According to BEEF-vdW, AgAsSe2 (R-3m) has a volume of 22.7 Å³ per atom. When it is measured, the volume is 22.54 Å³/atom (diffraction).
At the DFT-LDA level, La4Cu6MnS10 (P-1) shows a formation energy of -1.24 eV per atom.
According to revPBE, YbAs (Fm-3m) has a lattice constant a of 5.863 Å. Measurements on YbAs (Fm-3m) find a = 5.698 Å (diffraction).
According to r2SCAN meta-GGA, Cs2CdGe3Se8 (P212121) has a volume of 33.1 Å³ per atom. Experiment gives it a volume of 31.10 Å³/atom (293 K, diffraction).
At the r2SCAN+D3 level, C14 Laves phase TiCr2 shows a bulk modulus of 218 GPa. Experimentally, TiCr2 (P63/mmc) has a bulk modulus of 159 GPa (C14).
According to vdW-DF3-opt2, EuB6 (Pm-3m) has a lattice constant a of 4.135 Å. In experiments on it, a = 4.184 Å (CaB6 type, single crystal, X-ray diffraction).
At the PBE0 level, A15 Nb3Pb shows a lattice constant a of 5.328 Å. Measurements on it find a = 5.27 Å (diffraction).
At the revTPSS level, demicheleite-(I) (BiSI) shows a volume of 31.0 Å³ per atom. Experimentally, it has a volume of 29.62 Å³/atom (diffraction).
According to DFT (PBE), siderite (FeCO3) (R-3c) has an elastic constant C33 of 128 GPa, an elastic constant C44 of 32.5 GPa and an elastic constant C66 of 52.8 GPa. When it is measured, the C33 is 125 GPa (by Brillouin spectroscopy), the C44 is 41 GPa (by Brillouin spectroscopy) and the C66 is 59 GPa (give or take 3, by Brillouin spectroscopy).
According to PBE0, B2 ScCu has a volume of 17.4 Å³ per atom. Measurements on it find a volume of 17.26 Å³/atom (diffraction).
According to DFT (PBEsol), cubic Y2O3 (Ia-3) has a bulk modulus of 149 GPa. In the lab, Y2O3 (Ia-3) shows a bulk modulus of 147 GPa (C-type cubic bixbyite, powder, high-pressure XRD).
According to LAK, Eu3In2P4 (Pnnm) has a formation energy of -0.99 eV per atom.
At the r2SCAN meta-GGA level, Pb2NbO2(SeO3)2Cl (P21) shows a lattice constant a of 8.652 Å, a lattice constant b of 5.428 Å, a lattice constant c of 10.801 Å and a cell angle β of 112.27 degrees.
According to DFT-LDA, alpha-ZrCr2 has a bulk modulus of 205 GPa. In the lab, ZrCr2 (Fd-3m) shows a bulk modulus of 162 GPa (C15).
According to r2SCAN0, PbSiO3 (P2/c) has a calculated band gap of 5.16 eV.
At the optB88-vdW level, half-Heusler HfNiSn shows a volume of 18.9 Å³ per atom. Measurements on HfNiSn (F-43m) find a volume of 18.76 Å³/atom (diffraction).
At the r2SCAN+D3 level, Nd10OSe14 (I41/acd) shows a formation energy of -2.33 eV per atom.
According to HSE06 hybrid DFT, BeI2 (I41/acd) (remark: it relaxed far from the starting structure) has a calculated least direct gap of 5.22 eV.
According to vdW-DF3-opt2, K2EuSiSe5 (P21/c) has a volume of 27.6 Å³ per atom. When it is measured, the volume is 28.44 Å³/atom (171 K, diffraction).
At the AM05 level, AlB2-type ScB2 shows an elastic constant C33 of 387 GPa, an elastic constant C44 of 198 GPa and an elastic constant C66 of 234 GPa.
At the MS2 level, rock salt HfC shows a lattice constant a of 4.618 Å. When it is measured, a = 4.64 Å.
At the r2SCAN0 level, Cr23C6 (Fm-3m) shows a spin moment of Cr of 3.80 μB.
According to rVV10, PtSe2 (P-3m1) has a formation energy of -0.35 eV per atom.
According to SCAN, BiTaO4 (Pnna) has a formation energy of -2.34 eV per atom.